PBE+D3(BJ) predicts that AlB5As6 in Amm2, No. 38 (at 0.5 gigapascals) has a cell volume per atom of 18.3 Å^3/atom.
As measured, unstrained ZrO2 (tetragonal, P42/nmc) has a highest zone-centre phonon of 648 cm⁻¹ (powder, Raman spectroscopy). GGA-PBEsol predicts that t-zirconia ([110] axis strained uniaxially by -2%) (remark: without LO-TO splitting) has a highest optical phonon frequency at Γ of 655 1/cm.
GGA-PBEsol predicts that Pt3In intermetallic in Pm-3m, No. 221 (using the Ag3In cell parameters) has a mean nearest-neighbor separation of 2.926 Å and an average nearest-neighbor distance at the 12-coordinate Pt site of 2.926 Å.
GGA-PBE predicts that Rb4Si2GeCS2 in Cm has a lattice parameter a of 14.44 Å, a cell length b of 5.956 Å, a cell parameter along the c axis of 7.415 Å, a density of 3.126 g/cm³, a mean nearest-neighbor separation of 2.561 Å and a β (conventional cell) of 114.3 °.
LDA gives a sheet of VS2 a magnetic moment of 0.00 μ_B/atom.
SCAN gives C15 TaV2 in Fd-3m (on the lattice of HfV2) an electronic DOS in a window of about ±0.2 eV centered on the Fermi energy of 1.416 states/eV per atom.
GGA-PBEsol gives SnSi2O6 in C2 (-3% uniaxial strain along [100]) a computed energy gap of 3.36 eV.
vdW-DF-cx gives W2S3Te in P-3m1, No. 164 (P3m1 configuration, 5% heteroatomic pairs) (remark: doubtful: it includes the strain energy of another functional's geometry) a relative energy vs. the P3m1 ordering with 20% heteroatomic pairs of 5.272 meV atom⁻¹.
rigid-ion Morse (force field) gives Mg6ZnO7 (magnesium zinc oxide) in R-3m, No. 166 (-2.25% (10-10) biaxial strain) a strain energy Es of 10.98 meV atom⁻¹ and a ⟨σ∥⟩ (tension positive) of -8.575 GPa.
GGA-PBEsol gives Hf5CN4 in I4/m, No. 87 an E_f of -1.80 eV/atom.
GGA-PBE predicts that GeSi5 in P3m1 has a polycrystalline shear modulus in the Voigt-Reuss-Hill approximation of 62.74 GPa, a polycrystalline Young's modulus (Hill) of 150.5 GPa, an elastic tensor component C11 of 174.6 GPa, an elastic tensor component C12 of 42.51 GPa and an elastic tensor component C13 of 33.40 GPa.
Experiment gives Si0.5Ge0.5 (alloy, amorphous) an optical gap of 1.45 eV (film, hydrogenated a-Si,Ge:H, about 50 at.% Ge, glow discharge, Tauc plot). PBE0 predicts that SiGe in Ama2, No. 40 ([100] axis strained uniaxially by +1.6%) has a computed energy gap of 1.56 eV.
Experiment gives Si3N4 (amorphous) an electron mass of 0.5 m_e (film, approximate value). GFN1-xTB (tight binding) gives willemite-II Si3N4 in I-43d (-0.5% biaxial strain in the (111) plane) an effective mass of electrons of 0.67 m_e.
r²SCAN predicts that Pb3GeSn2 in P3m1, No. 156 (at 6 gigapascals) has a lattice parameter a of 4.464 Å, a cell parameter along the c axis of 11.19 Å, a density of 8.009 g/cm³, a mean nearest-neighbor separation of 2.708 Å, a shortest bond length from Sn to its first coordination sphere of 2.582 Å and a largest Sn–ligand distance in the first coordination shell of 2.799 Å.
r²SCAN+SOC gives half-Heusler yttrium platinum antimonide (+2% (001) biaxial strain) a strain energy Es of 10.97 meV atom⁻¹ and a ⟨σ∥⟩ (tension positive) of 3.571 GPa.
LDA predicts that PdNiCuAg intermetallic in Cm, No. 8 (remark: doubtful: it includes the strain energy of another functional's geometry) has an E_f of 0.16 eV/atom.